According to PBEsol+D3, HgSnSe (P3m1) has a calculated band gap of 0.00 eV.
According to DFT (LDA), intermetallic Ir3Ga2Al (P4/mmm, tetragonal) ((001) in-plane biaxial strain of -0.75%) has a calculated band gap of 0.00 eV.
At the DFT-HSE06 level, Pb2MgN6C6O6 (R-3) shows a calculated band gap of 4.92 eV.
Experiment gives CdGeP2 (I-42d) a band gap of 1.8 eV. According to MS2, chalcopyrite cadmium germanium phosphide (I-42d, tetragonal) has a calculated band gap of 1.35 eV.
In the lab, unstrained BiSBr (Pnma) shows a band gap of 1.95 eV (experimental value quoted from Springer Materials). According to r2SCAN+D4+SOC, bismuth sulfobromide (P2_1/m, monoclinic) ((100) in-plane biaxial strain of +0.8%) has a calculated band gap of 1.12 eV.
At the LAK level, Zr3BN (R32, rhombohedral) shows a calculated band gap of 0.00 eV.
In experiments on Cd0.5Ca0.5O (alloy, Fm-3m), the optical gap is 2.83 eV. According to DFT-HSE06, calcium cadmium oxide (CaCdO2) (R-3m, rhombohedral) has a calculated band gap of 3.30 eV.
At the GLLB-SC level, Mg2SeTe (P3m1, trigonal) (+4.5% shear, axes [0001] and [1-100]) shows a calculated band gap of 3.70 eV.